- CrLiSe₂ (space group R3̄m, #166): r2SCAN cell volume per atom 18.6 A^3/atom
- MnBi₂Te₄ (space group R3̄m, #166): r2SCAN cell volume per atom 33.2 A^3/atom; vs experiment: volume 31.69 Å³/atom (diffraction)
- La₂BrCl₂ (space group C2/m, #12): r²SCAN+rVV10 cell volume per atom 31.5 A^3/atom
- V5SiB2 (space group I4/mcm): r2SCAN cell volume per atom 11.1 A^3/atom; vs experiment: volume 11.38 Å³/atom (diffraction)
- CaNiSb (space group F-43m): r2SCAN cell volume per atom 21.8 A^3/atom
- UGeSe (space group I4/mmm): r2SCAN cell volume per atom 22.7 A^3/atom; vs experiment: volume 21.87 Å³/atom (diffraction)
- BiCdO2Br (space group Cmcm): vdW-DF3-opt2 cell volume per atom 19.2 A^3/atom
- Ag₂Na₂O₃ (space group Pmma, #51): r2SCAN cell volume per atom 15.1 A^3/atom
- VMnMgSe₃ (space group P3m1, #156): r²SCAN+rVV10 cell volume per atom 19.5 A^3/atom
- Ru₅GdSi₃ (space group P4/nmm, #129): r2SCAN cell volume per atom 15.2 A^3/atom
- RuNaGe (space group I4̄2m, #121): r2SCAN cell volume per atom 18.8 A^3/atom
- Co₄FeMnTi₂ (space group P4mm, #99): r2SCAN cell volume per atom 12.5 A^3/atom
- Cr₂FeSe₄ (space group C2/m, #12): r²SCAN+rVV10 cell volume per atom 19.1 A^3/atom
- AlGaTe₅ (space group I4̄, #82): r2SCAN cell volume per atom 33.0 A^3/atom
- PdHgS₂ (space group P2₁/c, #14): r2SCAN cell volume per atom 20.9 A^3/atom
- ZnMg₄CaP₄ (space group P3m1, #156): r²SCAN+rVV10 cell volume per atom 19.7 A^3/atom